BaCoO3 (space group #15)
functional: r²SCAN+U
V/N: 13.3 Å^3/atom
experimental value: BaCoO3 (P-6m2): volume = 13.11 Å³/atom (diffraction)

Ba2FeSbO6 (space group #225)
functional: HSE06
enthalpy of formation: -2.22 eV per atom

Ruddlesden-Popper Sr2TiO4
functional: r2SCAN
enthalpy of formation: -3.36 eV per atom
experimental value: formation enthalpy = -2288 kJ/mol (298 K, Kubaschewski's thermochemical tables)

Hf3Ni20B6 (space group #225)
functional: r2SCAN
ρ: 9.97 g/cc
energy relative to competing phases: -18 meV per atom
cohesive energy of the solid: 5.59 eV per atom
DOS at EF: 0.65 per eV per atom

Rb2CuFeO4 (space group #82)
functional: PBE
V/N: 16.9 Å^3/atom

Cs3LaF6 (space group #163)
functional: r2SCAN
enthalpy of formation: -3.49 eV per atom

ZrTa8S (space group #129)
functional: PBE
enthalpy of formation: -0.28 eV per atom

Co3InN (space group Pm-3m)
functional: r²SCAN+rVV10
ρ: 9.18 g/cc
energy relative to competing phases: 23 meV per atom
cohesive energy of the solid: 4.52 eV per atom
DOS at EF: 0.31 per eV per atom

Li2CoSnO4 (space group P2/m)
functional: r²SCAN+U
V/N: 9.9 Å^3/atom

MnAuF5 (space group #8)
functional: r²SCAN+U
V/N: 17.7 Å^3/atom

RuVO5 (space group #9)
functional: r²SCAN+U
enthalpy of formation: -1.69 eV per atom

AuBe5 (space group #216)
functional: r2SCAN
G-modulus: 131 GPa
elastic modulus: 302 GPa

Cs2PoO3 (space group #150)
functional: r2SCAN
calculated Eg: 3.64 eV

ThTc2Ru2B4 (space group #77), wavelength: 633, thickness: 10
functional: r²SCAN, from the optical spectrum
free-carrier plasma frequency ωp: 1.86 eV

K2Mn3S4 (space group #72)
functional: PBE
V/N: 22.8 Å^3/atom

Pb2Th3O8 (space group #123)
functional: r2SCAN
enthalpy of formation: -3.26 eV per atom

Ba3Cr2O8 (space group #166)
functional: HSE06
calculated direct band gap: 1.98 eV

ScPtGe (space group #187)
functional: r2SCAN
ρ: 10.00 g/cc
cohesive energy of the solid: 5.63 eV per atom
DOS at EF: 0.34 per eV per atom

NaCuFe2Se4 (space group #8)
functional: r²SCAN+rVV10
magnetic moment: 0.00 Bohr magnetons per atom

Rb2HgS2 (space group C2/m)
functional: r²SCAN+rVV10
bulk elastic modulus: 16 GPa

NaFeCrO5 (space group #15)
functional: r2SCAN
V/N: 12.0 Å^3/atom

ScPd2Hg (space group #225)
functional: r2SCAN
occupied Pd d-state mismatch relative to copper: 0.18 eV

FeSe (space group P4/nmm)
functional: r2SCAN
calculated direct band gap: 0.73 eV

Rb2CuO2 (space group #71)
functional: r2SCAN
largest site-resolved magnetic moment: 0.41 μ_B
magnetization: 0.00 T
energy of the lowest non-ferromagnetic order relative to the ferromagnetic state: -2.3 meV per magnetic atom

Rb2CaVF6 (space group #225)
functional: PET-OMat, Reuss's bound at 300 K (on a structure that the potential relaxed and DFT didn't)
MLIP-predicted bulk modulus (Reuss average) at 300 K: 51 GPa

CsGa4As3Se2 (space group P-4m2)
functional: HSE06
calculated direct band gap: 1.53 eV

B4SeS3 (space group #166)
functional: DD-r²SCANH with spin-orbit coupling
calculated Eg: 3.54 eV

Lu3YN4 (space group #166)
functional: HSE06
calculated direct band gap: 1.57 eV

MnFeAlB2 (space group #38)
functional: PBE
ρ: 5.76 g/cc
energy relative to competing phases: 1 meV per atom
cohesive energy of the solid: 5.38 eV per atom
DOS at EF: 0.25 per eV per atom

Sr2MnO3Cl (space group #129)
functional: PBE+U
ρ: 4.53 g/cc
DOS at EF: 0.14 per eV per atom

NaBaH3 (space group #140)
functional: r2SCAN
enthalpy of formation: -0.47 eV per atom

Cs2VBr6 (space group #139)
functional: r²SCAN+U+rVV10
V/N: 32.9 Å^3/atom